Computed values

r2SCAN meta-GGA predicts that CoB2N2 (space group P3m1, No. 156) (remark: the magnetic order is undecided) has a maximum local magnetic moment of 2.04 Bohr magnetons, a μ_0M_s of 0.62 T, a magnitude of the spin polarisation P at the Fermi energy of 48 % and a ferromagnetic stabilization energy relative to the lowest competing magnetic order of 0.0 meV per magnetic atom. r2SCAN meta-GGA predicts that ThCo2Si2 (space group I4/mmm, No. 139) has a maximum local magnetic moment of 0.82 Bohr magnetons, a μ_0M_s of 0.22 T, a magnitude of the spin polarisation P at the Fermi energy of 12 % and a ferromagnetic stabilization energy relative to the lowest competing magnetic order of 7 meV per magnetic atom. r²SCAN+rVV10 gives YCr2Ga (space group Fm-3m, No. 225) a maximum local magnetic moment of 3.80 Bohr magnetons, a μ_0M_s of 0.00 T and a ferromagnetic stabilization energy relative to the lowest competing magnetic order of -740 meV per magnetic atom. r2SCAN meta-GGA predicts that BaMn2Sb2 (space group I4/mmm, No. 139) has a maximum local magnetic moment of 4.15 Bohr magnetons, a μ_0M_s of 0.00 T and a ferromagnetic stabilization energy relative to the lowest competing magnetic order of -307 meV per magnetic atom. Measurements on it find an ordered moment of 3.83 μB (for Mn, at 6 K, by neutron diffraction, on a single crystal).